Simulation summary

Crystal; Space group; Case; Functional; Remark; Result; observed
LiH2OCl; Cmcm; -; MACE-MPA-0+D3(BJ) (machine-learned potential); -; formation energy -1.56 eV/atom; formation enthalpy -712.5 kJ/mol (powder, 298.15 K, National Bureau of Standards evaluation of thermochemical measurements)
Na2TaSbO6; R-3; -; r2SCAN; -; electron effective mass 0.45 m_e; -
Ti3MoAl8; Imm2; -; PBEsol; -; density of states within about 0.4 eV of the Fermi level 0.564 states/eV per atom; -
Cs5Cl3Br2; Cmmm; -; PBE; -; hole mass (harmonic mean over directions) 1.286 m_e; -
elemental silicon-II; -; -; PBE; -; "density 3.037 g/cm³; mean distance to the nearest neighbour 2.494 Å; lattice constant a 4.808 Å; lattice constant c 2.657 Å; shortest distance from Si to another atom 2.494 Å"; Si (cubic, Fd-3m): density 2.33 g/cm³ (298 K)
SnCdSTe; Pmn21; -; SCAN; -; density of states within about 0.2 eV of the Fermi level 0.058 states/eV per atom; -
LiTaSe3 (lithium tantalum selenide); R-3c; -; PBEsol; -; formation energy -0.71 eV/atom; -
Ba2ZrSnO6 (barium zirconium tin oxide); Fm-3m; -1% biaxial strain in the (001) plane; PBE; -; calculated smallest direct gap 3.894 eV; unstrained BaZr0.5Sn0.5O3 (alloy, Pm-3m): band gap 4.2 eV (UV-vis diffuse reflectance at room temperature)
Zn3SeTe2; I-4m2; +2.4% uniaxial strain along [001], other dimensions held; PBEsol; -; lowest optical phonon at the zone centre (negative if imaginary) 52.02 cm⁻¹; -
MoGeSi; P21/m; +1% uniaxial strain along [100]; PBE; -; volume 15.2 Å³/atom; -
Mg2PBr; P-6m2; +4.5% shear strain between [1-100] and [11-20]; PBEsol; -; calculated smallest direct gap 0.725 eV; -
RbAgIn2Br8 (rubidium silver indium bromide); P-1; -; PBE; -; electron effective mass 0.39 m_e; -
Li2VNbO6; Amm2; -; AM05; doubtful; electron effective mass 5.02 m_e; -
Cs2AuMnCl6 (cesium gold manganese chloride); P-3m1; -; LAK; -; "density of states within about 0.2 eV of the Fermi level 0.450 states/eV per atom; spin polarisation near the Fermi level 99.30 %; largest spin moment on one atom 4.361 μB"; -
Au4Ag5In3 intermetallic; P3m1; -; PET-OMat-S (machine-learned potential); -; "elastic constant C11 128.1 GPa; elastic constant C12 77.76 GPa; elastic constant C13 61.32 GPa; elastic constant C33 143.5 GPa; elastic constant C44 12.80 GPa"; -
CdZn3S4; P3m1; -; PBE; -; volume 21.6 Å³/atom; -
Mg3PAs; Cmme; -2.4% uniaxial strain along [001]; PET-OMAD-S+D3(BJ) (machine-learned potential); -; volume 21.2 Å³/atom; -
lead(II) titanate (PbTiO3); R3m; -; PBEsol; -; "lattice constant a 5.561 Å; lattice constant c 6.897 Å; density 8.175 g/cm³; mean distance to the nearest neighbour 1.996 Å; shortest distance from Pb to another atom 2.508 Å"; PbTiO3 (P4mm): density 7.9 g/cm³ (single crystal)
TiSiC2; P63mc; +3% biaxial strain in the (0001) plane; RPBE; -; electron effective mass 0.45 m_e; -
CsCl-type TiFe; -; at 4 GPa; PBE; -; volume 12.6 Å³/atom; TiFe (Pm-3m) at ambient pressure: volume 13.18 Å³/atom (diffraction)
KCo2In9; P6/mmm; at 0.5 GPa; PBE; without LO-TO splitting; highest zone-center phonon 244 cm-1; -
HfSi3C4; P3m1; -; PBE; -; electron effective mass 0.45 m_e; -
hexagonal cadmium(II) selenide; -; -; MACE-MPA-0 (machine-learned potential); -; "shear modulus (Hill average) 13.09 GPa; Young's modulus (Hill average) 35.34 GPa; elastic constant C11 57.35 GPa; elastic constant C12 33.32 GPa; elastic constant C13 25.84 GPa; elastic constant C33 68.60 GPa"; shear modulus 15.29 GPa (polycrystal, 295 K, from pulse-echo speeds of sound), Young's modulus 42 GPa, C11 74 GPa (single crystal, 298 K), C12 45.2 GPa (hexagonal, point group 6mm, single crystal), C13 39.3 GPa (at room temperature, on a single crystal), C33 84.51 GPa (single crystal, 300 K)
ZrHfN2; P4/mmm; on the lattice of ZrTiN2; PBEsol; -; "mean distance to the nearest neighbour 2.197 Å; mean distance from the Hf site to its 6 nearest neighbours 2.204 Å"; -
indium(II) sulfide (InS); P-6m2; -; PBE+D3(BJ); without LO-TO splitting; highest zone-center phonon 288 cm-1; InS (Pnnm): highest zone-centre phonon 317.6 cm⁻¹ (single crystal, 300 K, Raman scattering)
molybdenum (Mo); Fm-3m; -; PBEsol; -; "density of states within about 0.2 eV of the Fermi level 1.221 states/eV per atom; mean Fermi velocity 5.572 10⁵ m/s"; -
SnSSe; C2/m; -1% uniaxial strain along [010]; PBE+D3(BJ); -; "energy relative to the unstrained cell 0.772 meV/atom; uniaxial stress, positive in tension -1.034 GPa"; -
ordered Hf0.5Ti0.5O2; Pmmm; +0.75% uniaxial strain along [010]; PBE; -; "hole mass (harmonic mean over directions) 2.445 m_e; energy relative to the unstrained cell 0.675 meV/atom; uniaxial stress, positive in tension 2.795 GPa"; -
ruthenium tetraoxide (RuO4); C2/c; -; r2SCAN+D3(BJ); -; electron effective mass 2.37 m_e; -
distrontium nitride (Sr2N); R-3m; +1.6% uniaxial strain along [0001]; PET-OMAD-S (machine-learned potential); without LO-TO splitting; highest zone-center phonon 347 cm-1; -
Cr6GaPb intermetallic; Pm-3; -; PET-OMat-S (machine-learned potential); -; bulk modulus 159 GPa; -
PbGeO4; I41md; -; PBE; -; "density 7.742 g/cm³; mean distance to the nearest neighbour 1.943 Å; lattice constant a 6.824 Å; lattice constant c 6.335 Å; mean distance from the Ge site to its 4 nearest neighbours 1.906 Å"; -